Calculated properties

Within PBEsol, Tb2Fe2CSi2 (C2/m) is found to have a net magnetization of 1.71 μB/atom. Within HLE17, the (10$\bar{1}$0) facet of Mg$_{3}$PdGa$_{2}$Al$_{3}$ (P$\bar{6}$2m) (11.9 Å slab) is found to have a density of electronic states g(E) within roughly 0.2 eV on either side of the Fermi level of 0.365 states/eV per atom. Within r2SCAN, NbAu$_{2}$ (Cmcm) is found to have a density of electronic states g(E) within roughly 0.4 eV on either side of the Fermi level of 0.541 states/eV per atom. The (11$\bar{2}$0) facet of TiZnGa (P$\bar{6}$m2) (16.7 Å slab) was studied in rev-vdW-DF2 (remark: doubtful: it includes the strain energy of another functional's geometry), where its E$_{surf}$ equals 1.53 J/m². A (110) film of Sc2PdCu2 (about 12 Å thick (on the ordered crystal's own axes), with Au for the outermost Cu) was studied in HSE12, where its calculated E$_{gap}$ equals 0.00 eV. The (010) facet of RaAg$_{2}$SnS$_{4}$ (I222) (10.8 Å slab) was studied in SCAN+rVV10, where its ionization potential (IP) equals 5.71 eV. The (010) facet of Hf$_{2}$Mo$_{3}$Si$_{4}$ (P2$_{1}$/c) (10.0 Å slab) was studied in r2SCAN, where its E$_{surf}$ equals 2.37 J/m². Within r2SCAN+rVV10, the (11$\bar{2}$0) facet of Zr$_{2}$TaSiC$_{4}$ (P3m1) (8.5 Å slab) is found to have an E$_{surf}$ of 1.77 J/m². Within HSE06, the neutral C interstitial (C$_{i}$) in WPtAl (I$\bar{4}$m2) (24-atom host supercell, chemical potentials taken from the elemental phases) (remark: doubtful: it includes the strain energy of another functional's geometry) is found to have an energy of formation of 1.45 eV. RbHS (P21/m) was studied in PBEsol, where its average volume per atom equals 25.5 Å³ per atom. A Hg-on-Zn substitution (Hg$_{Zn}$) in Cu$_{6}$Zn (R$\bar{3}$) (1 of 4 replaced) was studied in r2SCAN, where its unit-cell parameter a equals 6.807 Å, its c equals 6.274 Å, its average distance from the dopant site to its 12 nearest neighbors equals 2.638 Å and its volumetric strain based on volume per atom equals 2.389 %. Within PBEsol, La5As4Sb (Immm) (remark: doubtful: it relaxed to a cell whose proportions differ from the given one's by over 8%) is found to have a density of electronic states g(E) within roughly 0.4 eV on either side of the Fermi level of 0.206 states/eV per atom. Within HSE06, an Y-on-Cd substitution (Y$_{Cd}$) in Cu$_{2}$CdSiS$_{4}$ (Pmn2$_{1}$) (1 of 4 replaced) (remark: doubtful: the moment doesn't fit the electron count, so bands are partly filled on this k-mesh) is found to have a calculated largest E$_{g}$ near the Fermi energy of 2.347 eV, a calculated HOMO-LUMO gap of 0.000 eV, a total spin magnetic moment of the cell of 0.750 μ_B and a largest local magnetic moment (spin contribution) of 0.331 μ_B. Experimentally, undoped Cu2CdSiS4 (orthorhombic, Pmn21) has a band gap of 2.45 eV. A Ta-on-Li substitution (Ta$_{Li}$) in ilmenite lithium metaniobate (1 of 8 replaced) was studied in GW (G0W0 from PBEsol), where its calculated largest E$_{g}$ near the Fermi energy equals 3.101 eV and its calculated HOMO-LUMO gap equals 1.546 eV. Experimentally, LiNbO3 (R3c) has an optical gap of 3.95 eV (taking the gap as indirect, at an unstated temperature, by optical absorption, on a near-stoichiometric single crystal). Within HISS, the (010) surface of Ga3Al2NP4 (Cm) (3.7 Å film) is found to have an ionization potential (IP) of 6.68 eV. A Cu-on-Zn substitution (Cu$_{Zn}$) (site 2 of 4) in Cd$_{4}$Zn$_{4}$S$_{3}$Se$_{5}$ (P3m1) (1 of 12 replaced) was studied in HSE06, where its calculated HOMO-LUMO gap equals 0.000 eV. Within TM, TiV$_{13}$Co$_{2}$ (Cm) (well-separated dopants) is found to have a density of electronic states g(E) within roughly 0.4 eV on either side of the Fermi level of 1.331 states/eV per atom. A neutral Zr vacancy in Zr2S (P63/mmc) (24-atom cell, S-rich) was studied in r2SCAN, where its energy of formation equals 1.31 eV. The (11-20) surface of K6O2Se (P-31m) (13.8 Å film) was studied in PBEsol, where its ionization potential (IP) equals 2.11 eV. Mg$_{2}$CuNiGe$_{2}$ (Ibam) was studied in r2SCAN, where its unit-cell parameter a equals 5.569 Å, its unit-cell parameter b equals 12.34 Å, its c equals 5.572 Å, its crystal density equals 5.485 g/cm^3, its average nearest-neighbor distance ⟨d$_{NN}$⟩ equals 2.531 Å and its closest atom–atom distance equals 2.404 Å. Within r2SCAN, Sr$_{2}$Ca$_{2}$MgCdP$_{4}$ (Cm) is found to have a formation energy per atom of -1.19 eV atom⁻¹. Within HSE12s, Cr substituting for Al in wurtzite AlN (P63mc) (1 in 36) is found to have a calculated largest E$_{g}$ near the Fermi energy of 2.082 eV, a calculated HOMO-LUMO gap of 1.136 eV, a total spin magnetic moment of the cell of 3 μ_B and a largest local magnetic moment (spin contribution) of 2.870 μ_B. Experiment gives undoped AlN (2H, P63mc) a band gap of 6.2 eV (300 K). YTiSi$_{2}$O$_{7}$ (C2) was studied in PBEsol, where its B$_{0}$ equals 153 GPa. The (100) surface of Zr2PdH2 (I4/mmm) (7.9 Å film) was studied in HSE06, where its density of electronic states g(E) within roughly 0.2 eV on either side of the Fermi level equals 0.592 states/eV per atom. Within MACE-MPA-0 (machine-learned potential), an Al-on-Zn substitution (Al$_{Zn}$) in Zn$_{2}$SiO$_{5}$ (Cm) (1 of 8 replaced) is found to have a substitution energy E$_{sub}$ of -3.85 eV. The (110) surface of Fe2CoAl (F-43m) (6.0 Å film) was studied in PBEsol, where its work function Φ equals 4.86 eV. Within r2SCAN, Fe2Ni7 (P-31m) is found to have a unit-cell parameter a of 4.303 Å and a c of 6.065 Å. Within r2SCAN, neutral As on the N site (As$_{N}$) in CaMn$_{2}$NAs (Cmcm) (30-atom host supercell) is found to have a calculated largest E$_{g}$ near the Fermi energy of 0.589 eV and a calculated HOMO-LUMO gap of 0.589 eV. A neutral Nb vacancy (next to 1 Pd and 7 Ta) in Ta5Nb6Pd (Immm) (24-atom cell) was studied in SG4, where its density of electronic states g(E) within roughly 0.4 eV on either side of the Fermi level equals 1.119 states/eV per atom. Within r2SCAN+D4+SOC, the (10$\bar{1}$0) facet of AuBi$_{2}$Sb (R$\bar{3}$m) (7.4 Å slab) is found to have a density of electronic states g(E) within roughly 0.2 eV on either side of the Fermi level of 0.308 states/eV per atom. Neutral Al on the P site (Al$_{P}$) (next to 4 In) in In$_{4}$AlP$_{3}$As$_{2}$ (Imm2) (30-atom host supercell) was studied in HSE06, where its calculated largest E$_{g}$ near the Fermi energy equals 0.682 eV and its calculated HOMO-LUMO gap equals 0.000 eV. The (110) facet of HfTiMoCo (F$\bar{4}$3m) (4.4 Å slab) was studied in HSEsol, where its work function Φ equals 4.22 eV.